{"compound": "AsCl2F", "space_group": "P21/m", "method": "r2SCAN+D4", "density ρ [g/cm3]": 2.60, "E_compound − E_competing phases [meV/atom]": 32}
{"compound": "monoclinic lithium metaborate", "experiment": "optical gap 7.56 eV (vacuum-UV transmission cutoff)", "method": "PBE0", "Eg (PBE0) [eV]": 8.16}